PET-OMAD-S (machine-learned potential) gives Nb5Sn (Cmmm) a volume of 18 A^3/atom. PET-OMAD-S (machine-learned potential) gives Ta8Al (I4/mmm) (+1% biaxial strain in the (001) plane) (remark: without LO-TO splitting) a highest phonon wavenumber at q = 0 (without LO–TO splitting) of 303 cm⁻¹. LDA predicts that tetragonal CsNaPdH2 (I4mm) (+1.5% (001) biaxial strain) has a volume of 21 A^3/atom. LDA gives wolframite-type nickel(II) molybdate (remark: not the ground state) a computed band gap of 0.2 eV. Experiment gives it a band gap of 1.7 eV (polycrystal, 295 K, optical reflectance edge). r2SCAN predicts that CaAl2Te2Se2 (Pnc2) has a lowest ω_opt(Γ) (< 0 if imaginary) of 30.28 cm⁻¹, an average high-frequency dielectric constant of 6.046 and a polarization-averaged long-wavelength refractive index of 2.459. vdW-DF2 predicts that Mg3Te2Se (Immm) has a lowest ω_opt(Γ) (< 0 if imaginary) of -64.36 cm⁻¹. PBEsol predicts that monoclinic GeHfO3 (P21/m) (remark: doubtful) has a direction-averaged hole mass m_h (harmonic mean) of 1.442 mₑ. HSE06 gives tetragonal BaMnGa2Ge (P4/mmm) (-1.2% (100) biaxial strain) (remark: without LO-TO splitting) a highest phonon wavenumber at q = 0 (without LO–TO splitting) of 368 cm⁻¹. r2SCAN gives orthorhombic Ge2N2O (Cmc21) (+1% strain applied along the [010] axis) a cell length a of 9.308 Å, a b lattice parameter of 5.832 Å, a lattice parameter c of 5.121 Å, a D_calc of 4.522 g/cm3, an average nearest-neighbour interatomic distance of 1.784 Å and a shortest center-to-vertex distance in the O coordination polyhedron of 1.758 Å. In the lab, Ge2N2O (Cmc21) shows a = 9.312, b = 5.755, c = 5.105 Å (diffraction, on the paper's own axes). HSE06 gives Ba3Sr3Zn2 (Immm) a longitudinal sound speed in the polycrystalline material of 2.723 km/s, an aggregate shear-wave velocity V_S of 1.649 km/s and a θ_D^el of 150.7 K. HSE12 gives hexagonal Fe3GaZn2 (P6/mmm) (remark: not the ground state) a computed band gap of 0.0 eV. EAM (force field) gives Mg3Pd6Ag2Au (C2/m) (-0.8% biaxial strain in the (001) plane) (remark: doubtful: it relaxed to a cell whose proportions differ from the given one's by over 8%) an elastic strain energy of 1.301 meV/atom and a direction-averaged in-plane stress σ_ip (positive for tension) of -1.595 GPa. PBEsol gives tetragonal Rb2PbF2Cl2 (I4/mmm) (fixed Cs2PbF2Cl2 cell) a lowest ω_opt(Γ) (< 0 if imaginary) of -38.65 cm⁻¹. PBEsol predicts that CrWCl5F (P1) (remark: not the ground state) has a net magnetic moment μ of 0.2 μ_B/atom. r2SCAN gives MgCd6Se6Te (R3m) a lowest ω_opt(Γ) (< 0 if imaginary) of 18.42 cm⁻¹. optB88-vdW gives RuB (P-6m2) an average DOS within approximately ±0.2 eV of the Fermi level of 0.293 states/eV per atom, a mean Fermi velocity ⟨v_F⟩ of 6.342 10⁵ m/s, a polarization-averaged intraband plasma energy of 5.721 eV, an ω_p (basal plane) of 6.529 eV, a Drude plasma energy ħω_p along the c axis of 3.599 eV and a direction-averaged ρλ of 10.42 10⁻¹⁶ Ω m². PBEsol predicts that AuCu2SbS4 (I-42m) (+1% uniaxial strain along [001]) has a volume of 20 A^3/atom. r2SCAN gives monoclinic calcium pyroantimonate (C2/m) a mean bond length between the Sb site and its 4 nearest neighbours of 1.895 Å. HSE06 gives Hf3SiO8 (I-42m) (on the lattice of Hf3GeO8) a computed band gap of 6.2 eV. r2SCAN gives triclinic CdHg5S2Se4 (P1) a D_calc of 7.335 g/cm3, an average nearest-neighbour interatomic distance of 2.599 Å, a cell length a of 7.450 Å, a b lattice parameter of 7.454 Å, a lattice parameter c of 7.461 Å and a mean separation ⟨d⟩ between cadmium and its 4 closest neighbors of 2.608 Å. r2SCAN predicts that orthorhombic HfZr3C2N2 (Pmmm) has an electron-phonon resistivity at 300 K of 15 uOhm cm. HSE06 gives orthorhombic Mn3Fe2RuNi3Ga3 (Imm2) a computed band gap of 0.0 eV. HSE03 predicts that Rb3AuI2 (Immm) has a bulk modulus K of 10 GPa. GFN1-xTB (tight binding) predicts that 8H-SiC (P63mc) (at 4 GPa) has a volume of 11 A^3/atom. Measurements on SiC (8-layer polytype, P63mc) at ambient pressure find a volume of 10.34 Å³/atom (diffraction). PBEsol gives trigonal InGaPSb (P3m1) (-2% (0001) biaxial strain) a lowest ω_opt(Γ) (< 0 if imaginary) of 30.14 cm⁻¹. TM gives tetragonal BaLi2Te2 (I4/mmm) (remark: doubtful) an effective mass of electrons of 0.40 mₑ. SevenNet-l3i5 (machine-learned potential) predicts that trigonal magnesium orthogermanate (P-3m1) has a volume of 11 A^3/atom. In experiments on Mg2GeO4 (Fd-3m), the volume is 10.01 Å³/atom (diffraction). PBEsol gives trigonal CdZnSSe (P3m1) (-1.6% (0001) biaxial strain) an elastic strain energy of 4.197 meV/atom and a direction-averaged in-plane stress σ_ip (positive for tension) of -1.815 GPa. r2SCAN gives monoclinic Nb2VCN2 (Cm) an average DOS within approximately ±0.2 eV of the Fermi level of 0.508 states/eV per atom, a polarization-averaged intraband plasma energy of 3.340 eV and a direction-averaged ρλ of 13.96 10⁻¹⁶ Ω m². AM05 predicts that tetragonal Sc4AuZn3 (P4/mmm) has an average DOS within approximately ±0.2 eV of the Fermi level of 0.761 states/eV per atom. r2SCAN predicts that monoclinic MgSbSe2I (C2/m) has an ε_s of 23. HSE06 gives tetragonal Pt2As (I4/mmm) an average DOS within approximately ±0.2 eV of the Fermi level of 0.264 states/eV per atom and a mean Fermi velocity ⟨v_F⟩ of 10.09 10⁵ m/s.